We ran r²SCAN on MgMo₂O₅ (023) (Cmcm, orthorhombic) and found that its vacuum work function is 3.7 eV. When the (110) surface of Zn2CrN3 (Cmc21) is calculated with r²SCAN, the surface energy γ is 1.6 J m-2. We ran r2SCAN+rVV10 on BiInTe2 (R-3m) and found that its rigidity modulus is 24 GPa and its elastic modulus (E) is 60 GPa. When Cs₂K₅O₂Br₃ (I4/mmm, tetragonal) is calculated with r2SCAN+rVV10, the calculated density is 3.23 g/cm³, the decomposition energy ΔE_d (compound minus competing phases) is 0 meV/atom and the cohesive energy (E_coh) is 2.99 eV atom⁻¹. When Ge3Se4 (C2/m) is calculated with optB86b-vdW, the atomic volume is 23 Å³ per atom. In experiments on NiSi (Pnma), the band gap is 0 eV (a metal, no gap). We ran PBEsol+DMFT at 600 K, paramagnetic on MnP-type NiSi (Pnma) (double counting: following, bands: pbesol, kelvin: 600) and found that its band gap of the paramagnetic state from DMFT is 0.0 eV. We ran r²SCAN on ScSn (Fm-3m) and found that its ΔE_f is -0.4 eV atom⁻¹. We ran r²SCAN on Fe₄Co (I4/mmm, tetragonal) and found that its atomic volume is 12 Å³ per atom. When Ti₄VGe₃ (I4/mcm, tetragonal) is calculated with r2SCAN+DMFT at 600 K with a fixed double counting, paramagnetic, the band gap of the paramagnetic state from DMFT is 0.0 eV, the mass enhancement m*/m from DFT+DMFT is 1.25, the Sommerfeld coefficient γ per formula unit from DMFT is 17.7 mJ/(mol K²), the instantaneous local moment from dynamical mean-field theory is 1.864 μB and the long-time μ_loc (DMFT) is 0.27 μB. We ran r²SCAN on SrMg₅Sn₂ (Immm, orthorhombic) and found that its bulk elastic modulus is 41 GPa. When Cu₆CrO₈ (Fm-3m, cubic) is calculated with r2SCAN+U+rVV10, the calculated density is 5.11 g/cm³ and the decomposition energy ΔE_d (compound minus competing phases) is 138 meV/atom. When Ni₄Au₂Si₇ (C2/m, monoclinic) is calculated with r²SCAN, the bulk elastic modulus is 167 GPa. When BiSbTeSe₂ (R3m, rhombohedral) is calculated with r2SCAN+rVV10, the atomic volume is 30 Å³ per atom. When Ba5Hg (C2/m) is calculated with r²SCAN, the bulk elastic modulus is 10 GPa. When Li₃V₂Sb₄ (10-12) (P6₃/mmc, hexagonal) is calculated with PBEsol, the vacuum work function is 3.7 eV. When PbMgO₃ (01-12) (R3c, rhombohedral) is calculated with r²SCAN (remark: may be polar), the surface energy γ is 1.5 J m-2.